Computed values

YScGe2 (space group Pmc21, #26) by HSE06 hybrid DFT → calculated band gap 0.00 eV
Ti3Pt3Ge2Si (space group Imm2, #44), (100) facet, slab thickness = 8.3 Å by TM (remark: doubtful: it includes the strain energy of another functional's geometry) → surface energy 2.32 J/m²
Nb2VW (space group Fm-3m), (110) surface, 6.7 Å film by HSE06 hybrid DFT → density of states within about 0.2 eV of the Fermi level 0.955 states/eV per atom
Ni3AgAl4 (space group R3m) by DFT (PBEsol) → volume 13.8 Å³ per atom
GaAl3BAs5 (space group Imm2, #44) by DFT (PBEsol) → calculated band gap 0.69 eV
Ca3Ga2Ge2 (space group Immm), (100) surface, 10.1 Å film by HSEsol (remark: doubtful: it includes the strain energy of another functional's geometry) → surface energy 1.18 J/m²
VWGe4 (space group P4/mmm) by rev-vdW-DF2 (remark: doubtful: it includes the strain energy of another functional's geometry) → formation energy 0.04 eV per atom
ordered Zr0.75Ti0.25As (space group P3m1, #156), (11-20) facet, slab thickness = 5.6 Å by HSE06 hybrid DFT → work function 4.07 eV
HfSnS3Se (space group P3m1, #156) by r2SCAN+D3(BJ) → lattice constant a 3.680 Å, lattice constant c 24.16 Å
La3Ga3Al (space group P-1, #2) by r2SCAN meta-GGA → density of states within about 0.4 eV of the Fermi level 0.641 states/eV per atom
Cs2CaCl2I2 (space group I4/mmm, #139), Te incorporated on the Cl sublattice (Te(Cl)), on 1 of 10 sublattice sites by HSE06 hybrid DFT → lattice constant a 5.574 Å, lattice constant c 19.42 Å, mean distance from the doped site to its 2 nearest neighbours 3.063 Å, change in volume per atom 2.674 %
AlB2-type UB2, neutral O interstitial defect (O(i)), 36-atom supercell, U-rich conditions by DFT (PBEsol) → formation energy -0.47 eV
C54 TiSi2 (space group Fddd, #70), Lu incorporated on the Ti sublattice (Lu(Ti)), on 1 of 12 sublattice sites by r2SCAN+SOC → substitution energy 1.47 eV
CsHfTe2 (space group R3m, #160) by HSE06 hybrid DFT → volume 34.0 Å³ per atom
KAuC2 (space group P4/mmm, #123), Hg incorporated on the Au sublattice (Hg(Au)), on 1 of 8 sublattice sites by mBEEF → calculated widest gap near the Fermi level 1.913 eV, calculated gap between filled and empty levels 0.000 eV
Zr2CS MAX phase (space group P63/mmc) by r2SCAN meta-GGA → volume 15.5 Å³ per atom; vs observed: volume 15.12 Å³/atom (diffraction)